Simulation summary

At the PBE+D3(BJ) level, ordered Mg₀.₅Zn₀.₅O (P3m1) (+3% (0001) biaxial strain) shows a cell volume per atom of 12.2 Å³/atom.
At the SCAN level, Hf₂O₆PbSr (Fm-3m) shows a cell volume per atom of 13.7 Å³/atom.
According to PBE, AsMnNi (Pmm2) (remark: doubtful) has a cell volume per atom of 13.6 Å³/atom.
According to GFN1-xTB (tight binding), NbSSe₃W (P3m1) (-2% (0001) biaxial strain) has a cell volume per atom of 17.3 Å³/atom.
According to PBE, HfN₅NbTi₃ (R3m) has a cell volume per atom of 10.3 Å³/atom.
In experiments on GeO2 (P42/mnm) at ambient pressure, the volume is 9.20 Å³/atom (diffraction). According to rigid-ion Morse (force field), beta-quartz germanium(IV) oxide (external pressure of 6 GPa) has a cell volume per atom of 16.3 Å³/atom.
At the PBEsol level, Pb2ZrTiO6 (Pmm2) (-1.5% uniaxial strain along [010]) shows a cell volume per atom of 13.6 Å³/atom.
According to CHGNet 0.3.0+D3(BJ) (machine-learned potential), In8GeSiO16 (P-1) (at 6 GPa) has a cell volume per atom of 12.5 Å³/atom.
At the GFN1-xTB (tight binding) level, C₂Ge₃Si₄Sn (Cm) shows a cell volume per atom of 18.2 Å³/atom.
At the PBEsol level, NbO₆Pb₂Ti (P4/mmm) shows a cell volume per atom of 12.6 Å³/atom.
According to GFN1-xTB (tight binding), Al₄GaIn₂P₇ (Imm2) has a cell volume per atom of 22.8 Å³/atom.
Experimentally, AlAs (F-43m) has a volume of 22.67 Å³/atom (diffraction). At the LDA level, wurtzite AlAs (P63mc) shows a cell volume per atom of 22.4 Å³/atom.
According to rigid-ion Morse (force field), ordered Mg₀.₂₅Zn₀.₇₅O (Amm2) (-0.8% [010] uniaxial strain) has a cell volume per atom of 11.7 Å³/atom.
At the r2SCAN level, Cu₂InO₄Sc (P2/m) shows a cell volume per atom of 13.3 Å³/atom.
At the PET-OMAD-S (machine-learned potential) level, AlC₃Ti₄ (P6₃/mmc) shows a cell volume per atom of 11.8 Å³/atom.
At the r2SCAN level, AgBaLaTeO6 (F-43m) shows a cell volume per atom of 14.6 Å³/atom.